DFT results

cubic BaSnO3 in Pm-3m
functional: HSE06
computed least direct gap: 2.95 eV
experiment: smallest direct gap 3.57 eV (cubic perovskite, single crystal, 300 K, STEM-EELS)

Rb₂CaCl₄ in I4/mmm, tetragonal
functional: HSE06
computed least direct gap: 6.40 eV
computed band gap with spin-orbit coupling: 6.26 eV

Mn2Ti3O8 in Pmna
functional: HSE06
computed least direct gap: 3.60 eV
density: 4.13 g/cm³
energy above competing phases: 45 meV/atom

ZnCoF6 in R-3
functional: HSE06
computed least direct gap: 2.50 eV

CaAs2O6 in P-31m
functional: HSE06
computed least direct gap: 6.01 eV
computed band gap with spin-orbit coupling: 5.71 eV

KCuTe in P6₃/mmc, hexagonal
functional: HSE06
computed least direct gap: 1.65 eV

B18H16S2 in P21/c
functional: HSE06
computed least direct gap: 5.24 eV

GaSiO₃ in P3̄1m, trigonal
functional: HSE06
computed least direct gap: 5.27 eV

TiV₃O₉ in C2/m, monoclinic
functional: HSE06
computed least direct gap: 1.81 eV
density: 3.68 g/cm³
energy above competing phases: 65 meV/atom

TlSe-type thallium indium telluride
functional: HSE06
computed least direct gap: 1.08 eV
computed band gap with spin-orbit coupling: 0.84 eV
experiment: band gap 0.86 eV (indirect)

Li₂BiTe₃ in P1̄, triclinic
functional: HSE06
computed least direct gap: 0.75 eV
computed band gap with spin-orbit coupling: 0.33 eV

Ca2BeN2 in I4/mmm
functional: HSE06
computed least direct gap: 2.08 eV

Li₃Ga(BO₃)₂ in P1̄, triclinic
functional: HSE06
computed least direct gap: 6.36 eV
computed band gap with spin-orbit coupling: 6.20 eV

Bi3VO7 in P-1
functional: HSE06
computed least direct gap: 3.84 eV
computed band gap with spin-orbit coupling: 3.62 eV

Sb₂(SO₃)₂(SO₄) in C2/c, monoclinic
functional: HSEsol
computed least direct gap: 5.31 eV
density: 3.85 g/cm³
energy above competing phases: 64 meV/atom

NiVO₄ in C2/m, monoclinic
functional: HSE06
computed least direct gap: 1.63 eV

Li₂CdO₂ in P3̄m1, trigonal
functional: HSE06
computed least direct gap: 3.91 eV

GaAl₃N₄ in Pm, monoclinic
functional: HSE06
computed least direct gap: 4.93 eV
experiment: Al0.75Ga0.25N (alloy, wurtzite, P63mc): band gap 5.25 eV (film, 300 K, deep-UV photoluminescence)

Mg₄TeSe₃ in I4̄2m, tetragonal
functional: HSE06
computed least direct gap: 3.30 eV

Na₂H(BH₄) in R3m, rhombohedral
functional: HSE06
computed least direct gap: 4.79 eV

omeiite (OsAs2) in Pnnm
functional: HSE06
computed least direct gap: 1.63 eV
density: 11.22 g/cm³
energy above competing phases: -231 meV/atom
experiment: density 11.191 g/cm³ (loellingite)

AgGa₂Te₃I in Cm, monoclinic
functional: HSE06
computed least direct gap: 1.32 eV

Na2SO4 in Cmcm
functional: HSE06
computed least direct gap: 7.33 eV

Rb₂SiI₆ in Fm3̄m, cubic
functional: HSE06
computed least direct gap: 0.67 eV